Computed values

- ordered Sn₀.₂₅Ge₀.₇₅I₂ (space group P-6m2): HSE06@PBE theoretical minimum direct band gap 2.607 eV
- ordered Zr₀.₅Ti₀.₅O₂ (space group P2₁/m): RPBE (remark: doubtful: it relaxed to a cell whose proportions differ from the given one's by over 8%) volume per atom 12.3 Å³/atom
- SrMn₂BiO₆ (space group I4mm), FM ordering: DFT (LDA) magnetic moment 0.68 μB per atom
- PbGe₂C (space group P3m1), at a pressure of 2 GPa: DFT (LDA) volume per atom 18.1 Å³/atom
- HfNbCr₂Al₂C₂ (space group P3m1): rSCAN D(E) averaged from about 0.2 eV below to about 0.2 eV above EF 0.466 states/eV per atom
- ordered ZnS₀.₂₅Se₀.₃₇₅Te₀.₃₇₅ (space group Pm), (001) plane strained biaxially by -1.5%: PBE0@PBE theoretical band-gap energy 1.98 eV
- SnCdSe₂ (space group P4/mmm): PBEsol+D3(BJ) softest optical mode frequency at q = 0 (negative if unstable) 42.59 cm⁻¹
- AgNbO₃ (space group Fd-3m): hybrid DFT (HSE06) theoretical band-gap energy 2.41 eV; vs expt.: AgNbO3 (perovskite): band gap = 2.7 eV (approximate value)
- PdSe (space group P6₃mc): DFT (PBEsol) volume per atom 21.3 Å³/atom; vs expt.: PdSe (P42/mbc): volume = 19.50 Å³/atom (153 K, diffraction)
- Ti3CrCN3 (space group Cm), -1% uniaxial strain along [001]: DFT (r2SCAN) lattice constant a 9.926 angstrom, b-axis lattice constant 3.009 angstrom, lattice constant c 5.117 angstrom, crystal density 5.508 g/cc, average nearest-neighbor distance 2.073 angstrom, shortest Ti–X distance (X in the first shell) 2.053 angstrom
- LiLa₂FeO₆ (space group R-3), +2.4% equibiaxial strain in (0001), other strain components zero: DFT (r2SCAN) magnetic moment 0.30 μB per atom
- body-centered cubic Ba: optB88-vdW volume per atom 60.0 Å³/atom; vs expt.: volume = 62.50 Å³/atom (5 K, diffraction)